| formula | symmetry | system | theory | remark | result | measured |
|---|---|---|---|---|---|---|
| Sc4P3Te | P63/mmc | neutral Te interstitial, 48-atom cell, from the pure elements | r2SCAN | - | formation energy 4.8 eV | - |
| PdCoO$_{2}$ delafossite | - | hafnium on the palladium site, sublattice concentration 1/7 | r2SCAN | - | lattice constant a 2.832 Å; lattice constant c 18.00 Å; mean distance from the doped site to its 2 nearest neighbours 2.037 Å; change in volume per atom 1.862 % | - |
| CaNiPN | - | film with its surfaces parallel to the (100) planes, about 7 Å thick, orientation given in the ordered crystal's axes, with cadmium in place of the outermost calcium | PBEsol+DMFT | - | calculated band gap 0.0 eV | - |
| Nb-Ru-Au compound NbRuAu | Cmcm | (100) surface, 6.1 Å thick layer | r2SCAN | - | density of states within about 0.2 eV of the Fermi level 0.808 states/eV per atom | - |
| Zr2TaC2N | P3m1 | B substituting for C (next to 3 Ta and 3 Zr), 1 in 8 | HSE06 | - | substitution energy 0.4 eV | - |
| Cs2ZnF5 | P4/mmm | neutral F vacancy (6-fold site), 32-atom cell, from the pure elements | HSE06 | doubtful: it includes the strain energy of another functional's geometry | formation energy -0.4 eV | - |
| Mg2NbRh4In | P4/mmm | Al substituting for In, 1 in 4 | HSE06 | - | density of states within about 0.4 eV of the Fermi level 0.216 states/eV per atom | - |
| Ba2HoNbO6 | Fm-3m | Rb substituting for Ba, 1 in 8 | PET-OMat-S (machine-learned potential) | - | substitution energy 3.4 eV | - |
| Ta$_{2}$Mo$_{2}$CN | P$\bar{3}$m1 | (10$\bar{1}$0) surface, 13.4 Å thick layer | HSE06 | - | calculated band gap 0.0 eV | - |
| Cs$_{2}$KCuF$_{6}$ double perovskite | - | sulfur on the fluorine site, sublattice concentration 1/24 | PBE0-1/3 | doubtful: the run may have ended in a false, metastable or unconverged electronic or spin state | calculated widest gap near the Fermi level 2.164 eV; calculated gap between filled and empty levels 0.000 eV | - |
| Ba2LaRuO6 | P-1 | - | r2SCAN+D3(BJ)-ATM | not the ground state | largest spin moment on one atom 1.819 μB | ordered moment = 1.96 μB (powder, for Ru, neutron diffraction) |
| Zr-Sc-Ir-In compound ZrSc$_{3}$Ir$_{6}$In$_{4}$ | Pm | - | HSE06 | doubtful: it includes the strain energy of another functional's geometry | energy of mixing from Sc2Ir3In2 and Zr2Ir3In2 in the R3m structure 3.532 meV/atom | - |
| strontium lead fluoride Sr$_{5}$Pb$_{3}$F | Fmmm | neutral strontium-site vacancy (4-fold site), supercell size: 36 atoms | LDA | - | density of states within about 0.4 eV of the Fermi level 0.600 states/eV per atom | - |
| Ba-Mg-Ag-Zn compound Ba$_{2}$MgAg$_{3}$Zn$_{4}$ | P$\bar{4}$m2 | neutral silver-site vacancy (4-fold site), 30-atom supercell, referenced to the pure elements | r2SCAN | - | formation energy 0.9 eV | - |
| ε-indium sulfide | - | selenium on the sulfur site, sublattice concentration 1/24 | PET-OMat-S (machine-learned potential) | - | substitution energy 0.2 eV | - |
| Sc$_{4}$CuC$_{2}$Sb | P$\bar{6}$m2 | tin on the antimony site, sublattice concentration 1/4 | HSE06 | doubtful: the cells may differ in a second way, such as a distortion that only some of them made, so their differences needn't come from the stated change | substitution energy 0.2 eV | - |